With r2SCAN, we obtain for SrZrO3 (Pnma) an a of 5.839 angstrom, a cell length b of 8.209 angstrom and a unit-cell edge length c of 5.794 angstrom. Experimentally, it has a = 5.817, b = 8.205, c = 5.796 Å (quoted experiment, on the paper's own axes). Calculations on anti-CdI2-type CTa₂ with HSE06+D3 yield a volume of 13.3 Å³/atom. In experiments on it, the volume is 13.77 Å³/atom (293 K, diffraction). Calculations on spinel Ni₃S₄ with PBE+U yield a spin contribution to the Ni magnetic moment of 1.18 μ_B. Calculations on monoclinic B₄Mn (P2₁/c, no. 14) with r²SCAN0 yield a c33 of 563 GPa, a c44 of 268 GPa and a c66 of 281 GPa.